Computed values

compound, symmetry, theory, theoretical bandgap [eV], lab value
SrCuSeF, P4/nmm, an optimally tuned hybrid with spin-orbit coupling, 2.84, "SrCuSeF (P4/nmm): optical gap 2.8 eV (at an unstated temperature, by optical transmission, on a film)"
Ba₄Zr₃O₁₀, I4/mmm, r2SCAN, 3.72, -